Simulation summary

[PBE] BaSrTi2O6 (Fm-3m), at 5 GPa: calculated smallest direct gap = 1.852 eV; vs observed: BaSrTi2O6 (alloy, Pm-3m): smallest direct gap = 3.96 eV (film, optical transmittance)
[PBE+D4] Bi2Ga2SeTe2S3, sheet: calculated smallest direct gap = 0.522 eV